DFT results

| compound | symmetry | case | method | result | experiment |
|---|---|---|---|---|---|
| In₃Au₃Sr | #59 | - | r²SCAN | heat of formation -0.56 eV per atom | - |
| diaspore (AlO(OH)) | Pnma | - | r²SCAN+rVV10 | average volume per atom 7.3 Å³ per atom | volume 7.38 Å³/atom (diffraction) |
| AgCoF5 | C2/m | - | r²SCAN+U | ρ_calc 4.38 g/cm³; signed distance to the hull of all other phases (positive above) 8 meV per atom | - |
| PtFe₄Zr | #216 | - | r²SCAN | net spin moment 1.63 Bohr magnetons per atom | - |
| Li2CoSiO4 | I-42m | gap: HSE06, wavelength: 589, thickness: 500 | r²SCAN+U | calculated Kane energy at the minimum direct band gap 0.12 eV | - |
| Ag₃KSe₂ | #12 | - | r²SCAN+rVV10 | heat of formation -0.48 eV per atom | - |
| V₂F₅ | #15 | element: V | PBEsol+U+V | mean Hubbard parameter U from linear-response calculations 6.01 eV; average intersite interaction V with the ligands from linear-response theory 1.31 eV; d-orbital contribution to the valence band maximum from PBEsol+U+V 75 % | - |
| Nb5W2Re2Sn | R-3m | - | r²SCAN | net spin moment 0.00 Bohr magnetons per atom | - |